Simulation summary

We ran HISS on Br substituting for Te in NpTe (Pm-3m) (1 in 16) and found that its net magnetic moment of the simulation cell (spin only) is 78.25 Bohr magnetons and its maximum site-projected spin moment is 4.211 Bohr magnetons.
When selenium-site sulfur in Cu2SiSe4 (I-42m) (sublattice concentration 1/20) is calculated with r²SCAN, the substitution energy E_sub is -0.3 eV.
When intermetallic Ti3Ir (Immm) is calculated with HSE06, the calculated energy gap is 0.0 eV. Measurements on Ti3Ir (Pm-3n) find a band gap of 0 eV (a metal, no gap).
When bismuth-site germanium (next to 8 Bi and 4 Sr) in ordered Sr0.5Ca0.5Bi3 (P4/mmm) (sublattice concentration 1/24) is calculated with MACE-MPA-0 (machine-learned potential), the substitution energy E_sub is 0.5 eV.
When S substituting for P (site 3 of 7) in In4GaAl2P7 (Imm2) (1 in 14) is calculated with optB88-vdW (remark: doubtful: it includes the strain energy of another functional's geometry), the substitution energy E_sub is 0.1 eV.
When intermetallic Ta3Mo5 (Im-3m) is calculated with r²SCAN, the cell parameter a is 6.401 angstrom.
When Ba2CdAsBi (Cmc21) is calculated with TASK, the hole effective mass (harmonic mean over directions) is 0.355 m0.
When ordered Ge0.375Sn0.375Si0.25 (Cm) is calculated with GFN1-xTB (tight binding), the B0 is 70 GPa.
We ran HSE12s on the intermetallic Hf5Fe4Pd(1 0 1) surface (P4/mmm) (9.1-Å-thick slab) (remark: doubtful) and found that its spin polarization P close to the Fermi level is 6.19 %.
When silicon-site bismuth in Ti5Ge2Si (Fmmm) (sublattice concentration 1/4) is calculated with r2SCAN+SOC (remark: doubtful: it includes the strain energy of another functional's geometry), the substitution energy E_sub is 1.0 eV.
We ran r²SCAN on the KAg2PSe4(1 0 0) surface (I-42m) (13.7-Å-thick slab) and found that its EA is 3.6 eV.
We ran LDA on rhombohedral BaTiO3 and found that its cell volume per atom is 12 Å³ per atom. As measured, it has a volume of 12.85 Å³/atom (diffraction).
When selenium-site arsenic in SrLaAgSSe2 (Cmcm) (sublattice concentration 1/12) is calculated with B3PW91, the calculated electronic gap between occupied and empty levels is 0.000 eV.
When the RbHgF2Br(0 1 0) surface (P21/m) (7.3-Å-thick slab) is calculated with LDA (remark: doubtful: it includes the strain energy of another functional's geometry), the γ_surf is 0.2 J m-2.
We ran optPBE-vdW on intermetallic Ni8CuAu2 (C2/m) and found that its average DOS within approximately ±0.4 eV of the Fermi level is 1.432 states/eV per atom, its spin polarization P close to the Fermi level is -51.17 % and its maximum site-projected spin moment is 0.608 Bohr magnetons.
When La substituting for Y (site 2 of 4) in Ba3Y4O9 (R3) (1 in 8) is calculated with r²SCAN, the calculated maximum gap around the Fermi energy is 3.764 eV and the calculated electronic gap between occupied and empty levels is 3.764 eV. In the lab, undoped Ba3Y4O9 (R3) shows a band gap of 5.59 eV (powder, diffuse reflectance).
When the neutral zinc vacancy (site 3 of 6) in CdZn3S3Te (P3m1) (48-atom supercell) is calculated with HSE12s, the calculated electronic gap between occupied and empty levels is 0.000 eV.
When LaCr2Ge2C (P4/mmm) is calculated with HSE06, the average DOS within approximately ±0.4 eV of the Fermi level is 0.344 states/eV per atom, the spin polarization P close to the Fermi level is 18.81 % and the maximum site-projected spin moment is 2.071 Bohr magnetons.
When the neutral arsenic vacancy in strontium arsenide SrAs (Immm) (32-atom supercell, Sr-rich conditions) is calculated with vdW-DF-C09 (remark: doubtful: it includes the strain energy of another functional's geometry), the formation energy is -0.5 eV.
We ran LDA on tellurium-site antimony (site 2 of 3) in Mg2Cd3Se2Te3 (Cm) (sublattice concentration 1/9) (remark: doubtful: it includes the strain energy of another functional's geometry) and found that its substitution energy E_sub is 1.7 eV.
When Ga2Al2PAs3 (Pmm2) is calculated with r²SCAN, the cell volume per atom is 22 Å³ per atom.
When nitrogen-site phosphorus (site 4 of 4) in ZnAl4GeN6 (Cm) (sublattice concentration 1/18) is calculated with r2SCANh, the calculated maximum gap around the Fermi energy is 3.385 eV and the calculated electronic gap between occupied and empty levels is 3.385 eV.
We ran HSE03 on the intermetallic TiCu2Ga(1 1 0) surface (Fm-3m) (4.2-Å-thick slab) (remark: doubtful: it includes the strain energy of another functional's geometry) and found that its γ_surf is 1.6 J m-2.
We ran TPSS on the (1 1 0) surface plane of cesium potassium palladium hydride CsKPdH2 (I4mm) (12.0-Å-thick slab) and found that its ionization energy is 2.8 eV.
We ran HSE06 on a (110) film of Ta4Nb4Mo (about 14 Å thick (on the ordered crystal's own axes)) and found that its calculated energy gap is 0.0 eV.
We ran LDA on the neutral magnesium vacancy in intermetallic MgY3Ag4 (P4/mmm) (32-atom supercell) and found that its average DOS within approximately ±0.4 eV of the Fermi level is 0.781 states/eV per atom.
When the intermetallic TaPd2Cu(1 1 0) surface (P4/mmm) (6.0-Å-thick slab) is calculated with rev-vdW-DF2 (remark: doubtful), the average DOS within approximately ±0.2 eV of the Fermi level is 0.540 states/eV per atom.
When the cesium silver chloride CsAgCl3 (I4/mmm) is calculated with r²SCAN, the cell parameter a is 7.250 angstrom and the c lattice constant is 10.55 angstrom. Measurements on CsAgCl3 (I4/mmm) find a = 7.222, c = 10.824 Å (diffraction).
We ran PBEsol on carbon-site boron in Si4CGe3 (Pmm2) (sublattice concentration 1/4) and found that its substitution energy E_sub is -0.6 eV.
When the neutral phosphorus vacancy (site 1 of 2) in rubidium sodium magnesium phosphide RbNaMg2P2 (P4mm) (24-atom supercell, referenced to the pure elements) is calculated with MACE-MPA-0 (machine-learned potential), the formation energy is 2.6 eV.
We ran PBEsol on Re substituting for Mn in MnFe2Si (Fm-3m) (1 in 8) and found that its average DOS within approximately ±0.4 eV of the Fermi level is 0.852 states/eV per atom, its spin polarization P close to the Fermi level is 76.38 %, its net magnetic moment of the simulation cell (spin only) is 23.76 Bohr magnetons and its maximum site-projected spin moment is 2.465 Bohr magnetons.
When a neutral tin-on-selenium antisite (next to 6 Pb) in lead cadmium tin selenide Pb2Cd2SnSe5 (C2/m) (30-atom supercell) is calculated with r²SCAN (remark: doubtful: the moment doesn't fit the electron count, so bands are partly filled on this k-mesh), the net magnetic moment of the simulation cell (spin only) is 0.887 Bohr magnetons and the maximum site-projected spin moment is 0.107 Bohr magnetons.